DFT results

We ran GW (G0W0 from PBE) on LiCuBr2 (P-4m2) (-1.5% biaxial strain in the (001) plane) and found that its theoretical electronic band gap is 3.16 eV.
We ran LDA on AlB<sub>5</sub>N<sub>6</sub> (Amm2) (pressure: 4.5 GPa) and found that its theoretical electronic band gap is 1.76 eV.
When rutile germanium(IV) oxide (P4<sub>2</sub>/mnm) (ε<sub>biax</sub> = +2% in the (100) plane) is calculated with revPBE+D3(BJ), the theoretical electronic band gap is 1.30 eV. As measured, unstrained GeO2 (rutile, P42/mnm) has a band gap of 4.6 eV (single crystal, spectroscopic ellipsometry).
When Mg<sub>2</sub>PdAl (F-43m) (using the Li<sub>2</sub>PdAl cell parameters) is calculated with r2SCAN, the theoretical electronic band gap is 0.00 eV.
We ran PBEsol on V<sub>2</sub>TaCrC<sub>4</sub> (C2/m) (using the V<sub>2</sub>TaMoC<sub>4</sub> cell parameters) and found that its theoretical electronic band gap is 0.00 eV.
We ran PBE on hexagonal ReMo3S8 (P-6m2, #187) (under 0.5 GPa) and found that its theoretical electronic band gap is 0.00 eV.
When HfPtS<sub>4</sub> (P2/m) (ε<sub>biax</sub> = +2.4% in the (100) plane) is calculated with HSE06, the theoretical electronic band gap is 1.28 eV.
We ran HSEsol on a 2D sheet of HfZrSeS<sub>3</sub>O<sub>2</sub> (under an in-plane biaxial strain of -2%) and found that its theoretical electronic band gap is 1.92 eV.
We ran r2SCAN on antiperovskite Fe<sub>3</sub>RhN (Pm-3m) (ε<sub>biax</sub> = +0.5% in the (001) plane) and found that its theoretical electronic band gap is 0.00 eV.
We ran GW (G0W0 from PBE) on alpha-quartz beryllium difluoride (P3<sub>1</sub>21) (ε<sub>biax</sub> = +1.5% in the (0001) plane) and found that its theoretical electronic band gap is 12.90 eV.
We ran HSE06 on a 2D sheet of molybdenum(IV) oxide (MoO<sub>2</sub>) and found that its theoretical electronic band gap is 1.65 eV.
We ran PBE on MgZn3Te4 (Cm) (remark: doubtful) and found that its theoretical electronic band gap is 1.17 eV. Measurements on MgZn3Te4 (alloy, F-43m) find a band gap of 2.4 eV (UV-vis-NIR transmittance).
When bismuth oxysulphide (Bi<sub>2</sub>O<sub>2</sub>S) (I4/mmm) is calculated with GLLB-SC, the theoretical electronic band gap is 2.01 eV.
We ran LDA on ZnZrO3 (Pm-3m) (at 6 GPa) and found that its theoretical electronic band gap is 0.00 eV.
We ran r2SCAN on Pb<sub>6</sub>SeTe<sub>5</sub> (P-3m1) (+1% [11-20] uniaxial strain) and found that its theoretical electronic band gap is 0.96 eV.
When Ga<sub>4</sub>Al<sub>4</sub>Sb<sub>3</sub>As<sub>5</sub> (Pm) is calculated with r²SCAN+D3(BJ), the theoretical electronic band gap is 0.54 eV.
We ran PBEsol on Ta2O4S (C2/m) (at 6 GPa) and found that its theoretical electronic band gap is 0.00 eV.
When pyrargyrite Ag3SbS3 (R3c) (-0.8% biaxial strain in the (0001) plane) is calculated with HSE06@PBE, the theoretical electronic band gap is 1.18 eV. As measured, unstrained Ag3SbS3 (pyrargyrite, R3c) has a band gap of 1.84 eV (powder, diffuse reflectance spectroscopy).
We ran LDA on wurtzite MgS (P63mc) and found that its theoretical electronic band gap is 3.07 eV.
We ran LDA on Zn<sub>5</sub>S<sub>3</sub>SeTe (Imm2) and found that its theoretical electronic band gap is 1.03 eV.
We ran HSE06 on Ba<sub>2</sub>ZrTiO<sub>6</sub> (Fm-3m) and found that its theoretical electronic band gap is 3.71 eV. Experiment gives Ba2ZrTiO6 (alloy, Pm-3m) a band gap of 3.3 eV (diffuse reflectance).
When GeHfO<sub>4</sub> (Cmmm) is calculated with GW (G0W0 from PBE), the theoretical electronic band gap is 3.37 eV.
We ran LDA (VWN) on a 2D sheet of SnSSe and found that its theoretical electronic band gap is 0.82 eV.
We ran HSE06 on WTeO<sub>6</sub> (P4mm) and found that its theoretical electronic band gap is 2.11 eV.
When ruthenium monosilicide (RuSi) (F-43m) is calculated with GW (G0W0 from PBE), the theoretical electronic band gap is 0.22 eV. In experiments on RuSi (P213), the band gap is 0.26 eV (electrical transport).
We ran PBE+D3(BJ) on LaAgSeTe (R3m) (pressure: 2 GPa) (remark: doubtful: the cells may differ in a second way, such as a distortion that only some of them made, so their differences needn't come from the stated change) and found that its theoretical electronic band gap is 1.00 eV.
When AgIn (R-3m) is calculated with PBEsol+SOC, the theoretical electronic band gap is 0.00 eV.
We ran PBE+D3(BJ) on Hg6Si2O7 (C2/m) (+1.6% uniaxial strain along [100]) and found that its theoretical electronic band gap is 1.19 eV.
We ran LDA on In<sub>4</sub>P<sub>2</sub>AsSb (Pmm2) and found that its theoretical electronic band gap is 0.00 eV.
We ran PBE0@PBE on anatase-type tin(IV) oxide and found that its theoretical electronic band gap is 3.62 eV. In the lab, SnO2 (rutile, P42/mnm) shows a band gap of 3.62 eV (298 K).
When Ca<sub>3</sub>AsBiO<sub>7</sub> (I4mm) is calculated with WC, the theoretical electronic band gap is 0.00 eV.
We ran GW (G0W0 from PBE) on SnSiO<sub>4</sub> (P2<sub>1</sub>/c) (ε<sub>biax</sub> = +2.4% in the (001) plane) and found that its theoretical electronic band gap is 3.81 eV.